First-principles data

Calculations on a (001) slab of ferrous fluoride [#136] (d_slab = 5.6 Å) with DFT-PBEsol (remark: not the ground state) yield an electron affinity χ of 4.34 eV.
Calculations on a (100) slab of SiGe [#51] (hydrogen-terminated film, 11.9 Å thick) with revPBE yield an electron affinity χ of 3.40 eV.
Calculations on a (11-20) slab of wurtzite tin carbide [#186] (hydrogen-terminated film, 7.1 Å thick) with DFT-PBE yield an electron affinity χ of 2.20 eV.
Calculations on a sheet of SnSSe [P2/m] (1 layer) with PBEsol+D3 yield an electron affinity χ of 5.23 eV.
Calculations on a (010) slab of Mg5ZnO6 [#65] (d_slab = 19.0 Å) with DFT-r2SCAN yield an electron affinity χ of 1.41 eV.
With DFT-PBEsol, we obtain for a (11-20) slab of YScAlN3 [#156] (d_slab = 9.5 Å) an electron affinity χ of 2.31 eV.
With revTPSS, we obtain for a (0001) slab of silicon dioxide (about 9 Å thick, with selenium in place of the outermost oxygen) an electron affinity χ of 3.93 eV.
With PBE+D3(BJ), we obtain for a (110) slab of zinc-blende aluminium phosphide (d_slab = 9.7 Å) an electron affinity χ of 4.73 eV.
With DFT-r2SCAN, we obtain for a (10-10) slab of indium(III) nitride (~12 Å thick) an electron affinity χ of 4.90 eV.
With DFT-PBE, we obtain for a (010) slab of InAlO3 [#9] (d_slab = 12.3 Å) an electron affinity χ of 4.42 eV.
When NaBr (Fm-3m) is measured, the electron affinity is 0.4 eV (experimental parameter quoted from the review by Poole et al.). Calculations on a (110) slab of rock-salt sodium bromide [#225] (d_slab = 6.4 Å) with DFT-PBE yield an electron affinity χ of 2.42 eV.
With r2SCAN+D3(BJ), we obtain for a (010) slab of GeSn2N4 [#11] (d_slab = 8.3 Å) an electron affinity χ of 5.48 eV.